Q: What does PBE give for fcc Ca (Fm-3m)?
A: The volume is 42.2 Å³/atom.
When Ca (Fm-3m) is measured, the volume is 43.93 Å³/atom (298 K, diffraction).

Q: What does mBJ give for CaAl2Si2-type BaMg2As2?
A: The mean electron mass is 0.42 m_e.